| Crystal | Symmetry | Case | Method | V/N [Å³/atom] | experiment |
|---|---|---|---|---|---|
| Tb2PdO4 (terbium palladium oxide) | Cmce | - | r2SCAN | 13 | - |
| KLiO (potassium lithium oxide) | Cmce | - | PBE0 | 15 | - |
| Ag(C6H6)(ClO4) | Cmcm | - | r2SCAN+rVV10 | 10 | volume = 10.44 Å³/atom (158 K, diffraction) |
| Hg1 Li1 P1 S4 | I-4 | - | optB86b-vdW | 23 | - |
| 10H-silicon carbide | P3m1 | - | HSE06 | 10 | volume = 10.34 Å³/atom (diffraction) |
| Ni-Cu-In compound Ni47Cu16In | I4/mmm | - | r2SCAN | 11 | - |
| W-Pd compound WPd7 | I4/mmm | - | PBEsol | 15 | - |
| GdCrO3 | Pnma | - | r2SCAN+U | 11 | volume = 11.13 Å³/atom (diffraction) |
| LiPd2Sb2 (lithium palladium antimonide) | C2/m | - | r2SCAN | 20 | - |
| ordered Ge0.75Si0.25Te | Pmn2_1 | - | r2SCAN+rVV10 | 26 | - |
| TlNi3S3 (thallium nickel sulfide) | R-3 | - | r2SCAN | 19 | - |
| ThCr2Si2-type SrRh2As2 | - | - | r2SCAN | 20 | - |
| Ga1 In1 S1 Se1 | P-3m1 | - | r2SCAN+rVV10 | 26 | - |
| Cs2NaCrF6 (cesium sodium chromium fluoride) | R-3m | - | r2SCAN+U | 17 | volume = 16.88 Å³/atom (diffraction) |
| PbMgCdO4 | Imma | - | r2SCAN | 13 | - |
| Ge1 Pr2 S1 | R-3m | - | r2SCAN | 27 | - |
| Li32Ta31VO64 (lithium tantalum vanadium oxide) | P-6m2 | - | r2SCAN | 9 | - |
| Ba-Au compound Ba3Au2 | R-3 | - | r2SCAN+rVV10 | 37 | - |
| Y3AlO6 (yttrium aluminum oxide) | Cmc2_1 | - | r2SCAN+rVV10 | 13 | - |
| CuPd5S8 (copper palladium sulfide) | F-43m | - | r2SCAN | 18 | - |
| La4SnI5 (lanthanum tin iodide) | C2/m | - | r2SCAN+rVV10 | 40 | - |
| Sc3ReO (scandium rhenium oxide) | C2/m | - | r2SCAN | 16 | - |
| orthorhombic magnesium tin nitride | - | - | r2SCANh | 14 | - |
| Hf12TiN7F | P1 | no spin | r2SCAN | 14 | - |
| Ba3YMg8(PO4)8 | P-3 | - | r2SCAN0 | 14 | - |
| F1 La1 O3 Si1 | P-62c | - | HSE06 | 13 | volume = 13.15 Å³/atom (diffraction) |
| CaNiO3 (calcium nickel oxide) | P6_3/mmc | - | r2SCAN+U | 11 | - |
| Hf-Rh-Cd compound Hf2Rh3Cd | P-3m1 | - | r2SCAN | 17 | - |
| Sr-Mg-Pd compound SrMg4Pd2 | P4_2/mnm | - | r2SCAN+rVV10 | 22 | - |
| Ag8Hg4Ge3TaTe8S8 | C2 | - | r2SCAN+rVV10 | 27 | - |
| Li-Ir-Al compound LiIrAl2 | Fm-3m | - | r2SCAN | 14 | volume = 13.54 Å³/atom (diffraction) |
| Tc4FeGe3 (technetium iron germanide) | P-31m | - | r2SCAN | 14 | - |